First-principles data

When Sr2ZnCdO2Te2 in Cm, No. 8 is calculated with DD-r2SCANH, the calculated electronic band gap is 3.07 eV. When YRu2AsSi in I4mm, No. 107 is calculated with MACE-MPA-0 (machine-learned potential) (remark: without LO-TO splitting), the ω_max(Γ) is 341 cm-1. When Au2MgSiSe2Te2 in C2 is calculated with DFT-PBEsol, the wavenumber of the lowest-lying optical phonon at the Brillouin zone centre (negative if imaginary) is 37.86 cm-1, the mean electronic dielectric constant ε∞ is 10.89 and the long-wavelength index of refraction (isotropic average) is 3.301. We ran DFT-PBEsol on NiCo2SiGe in P-6m2 and found that its bulk elastic modulus is 205 GPa. When the magnesium cadmium zinc telluride Mg2CdZnTe4 in P-4m2, No. 115 ((110) plane strained biaxially by +3%, remaining dimensions unchanged) is calculated with DFT-r2SCAN (remark: without LO-TO splitting), the ω_max(Γ) is 274 cm-1. When CuRh2 in P-3m1 (on the lattice of IrRh2) is calculated with HISS, the density of states N(E) averaged over approximately EF ± 0.2 eV is 0.664 states/eV per atom and the Fermi velocity averaged over the Fermi surface is 5.567 10⁵ m/s. When the Mn-Co-Pt-Ni compound MnCoPtNi in Pmmm, No. 47 (-0.75% biaxial strain parallel to (001)) is calculated with DFT (LDA), the calculated electronic band gap is 0.00 eV. We ran PET-OMat-S+D3(BJ) (machine-learned potential) on Na2TaSBr5 in I4mm, No. 107 (remark: without LO-TO splitting) and found that its ω_max(Γ) is 470 cm-1. We ran DFT-PBEsol on Ag2VPO6 in C2/m, No. 12 (under an applied pressure of 4 GPa) and found that its calculated direct gap Eg,dir is 1.759 eV. When Na2Ga2S2TeSe in Pm, No. 6 is calculated with PBEsol0, the calculated electronic band gap is 1.80 eV. We ran PET-OMat-S (machine-learned potential) on Ge4SSeTe2 in R3m, No. 160 and found that its Voigt–Reuss–Hill shear modulus is 19.22 GPa, its E_VRH is 48.27 GPa, its elastic modulus C11 is 75.18 GPa, its elastic modulus C12 is 23.62 GPa, its elastic modulus C13 is 22.22 GPa and its elastic modulus C33 is 33.74 GPa. We ran HSEsol on the cesium potassium arsenide CsK2As in Fm-3m, No. 225 and found that its calculated direct gap Eg,dir is 1.447 eV. When the tin carbide Sn3C in P-3m1, No. 164 is calculated with DFT-PBEsol, the density of states N(E) averaged over approximately EF ± 0.2 eV is 0.428 states/eV per atom. In the lab, MgF2 (P42/mnm) shows a highest zone-centre phonon of 511.2 cm⁻¹ (rutile, single crystal, 300 K, Raman spectroscopy). When tetragonal MgF2 is calculated with DFT-PBEsol (remark: without LO-TO splitting), the ω_max(Γ) is 507 cm-1. When RhAsS in P213 is calculated with DFT-r2SCAN, the wavenumber of the lowest-lying optical phonon at the Brillouin zone centre (negative if imaginary) is 146.2 cm-1, the lattice thermal conductivity at 300 K, averaged over x, y and z is 28.65 W/m·K and the isotropic average of the lattice thermal conductivity tensor at 300 K in the absence of isotopic disorder is 28.72 W/m·K. We ran PET-OMAD-S (machine-learned potential) on Ag2Al2SSe3 in C2, No. 5 (ε_[100] = +1.2%, uniaxial) and found that its elastic strain energy is 0.439 meV per atom and its uniaxial stress (tension positive) is 0.523 GPa. We ran PET-OMat-S (machine-learned potential) on Pb2SnS2Se in P3m1 and found that its average volume per atom is 27.4 Å³ per atom. When Ba4SiGeS4Se4 in Pm, No. 6 (ε_[010] = -1.5%, uniaxial) is calculated with DFT-PBEsol, the average volume per atom is 27.7 Å³ per atom. In the lab, PdSi (Pnma) shows a = 5.617, b = 3.391, c = 6.153 Å (diffraction, on the paper's own axes). In the lab, unstrained PdSi (Pnma) shows a density of 7.69 g/cm³. We ran DFT-r2SCAN on orthorhombic PdSi (-1.2% biaxial strain parallel to (100)) and found that its lattice parameter a is 5.636 Å, its cell length b is 3.413 Å, its c lattice constant is 6.065 Å, its ρ is 7.658 g/cm3, its average nearest-neighbor distance ⟨dNN⟩ is 2.439 Å and its shortest Si–neighbor distance in the first coordination shell is 2.439 Å. When the La-Ir-Pd compound La2IrPd in Amm2, No. 38 is calculated with DFT-PBEsol, the heat of formation is -0.71 eV/atom. When MgRhPtAu in Pmmm is calculated with DFT-PBEsol, the calculated electronic band gap is 0.00 eV. When the calcium bismuth oxide CaBi2O6 in P-31m, No. 162 (-1% biaxial strain parallel to (0001)) is calculated with MACE-MPA-0 (machine-learned potential) (remark: without LO-TO splitting), the ω_max(Γ) is 572 cm-1. When the tantalum molybdenum silicide TaMoSi in P-62m, No. 189 is calculated with PET-OMAD-S (machine-learned potential), the heat of formation is -0.59 eV/atom. We ran DFT-PBEsol on ZnInGaTeS3 in P1 and found that its average volume per atom is 24.2 Å³ per atom. In experiments on Co2Si (Pnma), the volume is 10.89 Å³/atom (diffraction). When the cobalt silicide Co2Si in Fm-3m, No. 225 is calculated with SCAN, the average volume per atom is 11.6 Å³ per atom. When the indium bismuth selenide InBiSe4 in P2/c, No. 13 is calculated with MACE-MPA-0 (machine-learned potential), the heat of formation is -0.27 eV/atom. We ran HSE06+BSE on scheelite LuVO4 (remark: doubtful) and found that its binding energy of the first direct exciton is 0.991 eV, its photon energy of the first optically allowed exciton resonance is 3.565 eV and its real part of the complex refractive index at 589 nm with excitonic effects is 2.302. When YCr2Ga2C in P4/mmm is calculated with DFT-r2SCAN, the ρ is 6.421 g/cm3, the average nearest-neighbor distance ⟨dNN⟩ is 2.285 Å, the lattice parameter a is 3.992 Å, the c lattice constant is 5.587 Å and the average distance from the Cr site to its 2 nearest neighbors is 1.996 Å. We ran PET-OMat-S+D3(BJ) (machine-learned potential) on TiNiGe in Pnma and found that its wavenumber of the lowest-lying optical phonon at the Brillouin zone centre (negative if imaginary) is 104.2 cm-1. When MoMn4 in I4/m is calculated with MACE-MPA-0 (machine-learned potential), the wavenumber of the lowest-lying optical phonon at the Brillouin zone centre (negative if imaginary) is 106.3 cm-1. We ran PBEsol+SOC on the Ru-Rh-Al compound RuRhAl in Cmcm, No. 63 and found that its density of states N(E) averaged over approximately EF ± 0.2 eV is 1.080 states/eV per atom. We ran DFT-HSE06 on the lithium silver gallium sulfide LiAgGa2S4 in I-42m, No. 121 (+2.4% biaxial strain parallel to (001)) and found that its average volume per atom is 21.2 Å³ per atom.